DFT results

optB86b-vdW gives BiInS2Cl2 (P21/m) a volume of 25.4 Å³ per atom.
r2SCAN predicts that orthorhombic Al9Ir3Y2 (Cmcm) has a density of 7.16 g/cm³, an energy above competing phases of -143 meV/atom, a cohesive energy of 5.37 eV/atom and a states at Fermi level of 0.32 per eV per atom.
r2SCAN+rVV10 gives cubic InSe2Tl (Fd-3m) a volume of 26.3 Å³ per atom. Experimentally, InSe2Tl (I4/mcm) has a volume of 27.90 Å³/atom (diffraction).
r2SCAN, from the optical spectrum gives tetragonal BaIn2Mg2 (I4/mmm) a plasma energy of the free electrons of 4.59 eV.
PBEsol gives tetragonal CaO6SrZr2 (P42mc) a calculated least direct gap of 3.78 eV.
r2SCAN predicts that WMo2Te2O15 (Cc) has an energy of formation of -1.65 eV per atom.
HSE06 predicts that tetragonal AsGa4P2Sb (I-4) has a calculated band gap of 1.47 eV.
r2SCAN gives tetragonal Cs3O8Ta (I-42m) a density of 5.13 g/cm³, an energy above competing phases of 94 meV/atom and a cohesive energy of 4.30 eV/atom.
r2SCAN+rVV10, at 0 K, by one route gives NbIBrCl3 (P21) a spontaneous polarisation of 27.9 μC/cm².
Boltzmann equation in PET-MAD, on a structure that the potential relaxed and DFT didn't gives monoclinic Al2GeO6Sr (C2/m) (temperature: 300) a share of the lattice thermal conductivity that is tunnelling between modes at 300 K by the Boltzmann equation in a learned potential of 3 %, a share of the heat-carrying phonons' scattering that is by four-phonon collisions at 300 K by the Boltzmann equation in a learned potential of 3 % and a free path beyond which half of the heat is carried at 300 K by the Boltzmann equation in a learned potential of 22.1 nm.
r2SCAN gives ThSiO4 (I41/amd) a density of 6.65 g/cm³, an energy above competing phases of -19 meV/atom and a cohesive energy of 7.29 eV/atom. Experiment gives ThSiO4 (I41/amd) a density of 6.668 g/cm³ (thorite, X-ray).
PBEsol predicts that cubic TbTl7 (Fm-3m) has a mean linear thermal expansion at 300 K in the full quasi-harmonic approximation by PBEsol of 30.7 10⁻⁶/K, a share of the other modes' expansion at 300 K that stiffening modes cancel, by PBEsol of 0.0 % and an adiabatic warming under pressure at 300 K by PBEsol of 14.2 K/GPa.